Computed values

Q: What does rVV10 give for TaMoWReSe8 (Pmm2)?
A: The formation energy is -0.5 eV per atom.

Task: estimate the PET-OMat-S (machine-learned potential) result for cubic Co1 Pt3 (Pm-3m, no. 221) (+1% [001] uniaxial strain, lateral dimensions fixed).
Answer: energy relative to the unstrained cell 1.271 meV/atom and uniaxial stress, positive in tension 2.777 GPa

Q: What does HSE06 give for monoclinic Cs1 H5 K1 N1 (Cm, no. 8)?
A: The volume is 19 Å³ per atom.

Task: estimate the r2SCAN result for tetragonal Cu2 Hg1 S4 Sn1 (I-42m, no. 121) (biaxially strained by -3% in the (001) plane, cell otherwise fixed).
Answer: theoretical smallest direct gap 0.171 eV
When unstrained Cu2 Hg1 S4 Sn1 (I-42m) is measured, the band gap is 0.83 eV (powder, UV/Vis/NIR diffuse reflectance).

Q: What does GFN1-xTB (tight binding) give for Pb4HgTe5 (C2/m)?
A: The volume is 30 Å³ per atom.

Q: What does PET-OMAD-S (machine-learned potential) give for tetragonal Ag4 La5 Si1 (P4/mmm, no. 123)?
A: The formation energy is -0.4 eV per atom.

Q: What does r2SCAN give for orthorhombic Ge3 O4 (Pbam, no. 55)?
A: The bulk modulus is 78 GPa.

Task: estimate the PBEsol+DMFT result for tetragonal V1 W8 (I4/mmm, no. 139) (applied [100]–[001] shear of +5.4%).
Answer: theoretical band gap 0.0 eV

Q: What does AM05 give for orthorhombic Cu2 O5 Sr2 (Pbam, no. 55) (uniaxially strained by -1% along [001])?
A: The density of states within about 0.4 eV of the Fermi level is 0.581 states/eV per atom.

Q: What does HSE06 give for Cs4CrSe4 (I-42m)?
A: The net magnetic moment is 0.2 μB per atom.

Task: estimate the PBE result for Ti3V3Ge5 (C2/m).
Answer: lattice constant a 18.36 Å, lattice constant b 5.080 Å, lattice constant c 7.814 Å and β of the conventional cell 115.1 °

Q: What does HSE06 give for monoclinic Cu2 In3 Si2 (C2/m, no. 12) (remark: doubtful: it relaxed to a cell whose proportions differ from the given one's by over 8%)?
A: The volume is 19 Å³ per atom.